First-principles data

A 2D slab of α-GeSe (Pnma) (2 layers) was studied in HSE06, where its calculated band gap equals 1.5 eV. As measured, GeSe (Pnma) has a band gap of 1.26 eV (nanostructure, 4 layers, diffuse reflectance).